First-principles data

Task: estimate the HSE06 result for cesium trifluorostannate (R3̄).
Answer: calculated minimum direct energy gap 5.11 eV

Q: What does r²SCANh give for K₂LiYP₂ (P4̄m2)?
A: The calculated energy band gap is 2.63 eV.

Q: What does r2SCAN give for LaPtAs2 (Pnma)?
A: The mean atomic volume is 22.3 Å³/atom.

Task: estimate the PBE result for O3-type NaCrS2 (R-3m).
Answer: formation energy from the elements -0.96 eV/atom

Task: estimate the r2SCAN result for ZnBe2Se3 (Cmc21).
Answer: magnetic moment per atom 0.00 μ_B/atom

Task: estimate the r²SCAN+U+rVV10 result for Tl₃MoCl₅ (P2₁/m).
Answer: calculated minimum direct energy gap 3.19 eV

As measured, ZnInGaO4 (amorphous) has a density of 5.9 g/cm³ (film, X-ray reflectivity).
Task: estimate the r²SCAN+rVV10 result for ZnInGaO4 (R3m).
Answer: mass per unit volume 6.45 g/cm³, energy relative to the most stable decomposition products 24 meV/atom and E_coh per atom 4.61 eV/atom

When RbF (Fm-3m) is measured, the volume is 22.43 Å³/atom (diffraction).
Task: estimate the r²SCAN+rVV10 result for RbF (I41md).
Answer: mean atomic volume 21.3 Å³/atom

Task: estimate the r²SCAN+U result for BaLaCoPdO₆ (R3̄).
Answer: mass per unit volume 6.93 g/cm³

Task: estimate the r²SCAN+rVV10 result for LaNF (C2/m).
Answer: calculated minimum direct energy gap 0.92 eV

Q: What does PBE give for tetragonal MnCuAs (P4/nmm)?
A: The mean atomic volume is 14.5 Å³/atom.

Task: estimate the a study of an altermagnet's splitting in HSE06 (with r²SCAN's k-mesh correction) result for salesite copper(II) hydroxide iodate (remark: from a coarse k-mesh).
Answer: HSE06-calculated average altermagnetic (AM) splitting of opposite-spin bands 0.018 eV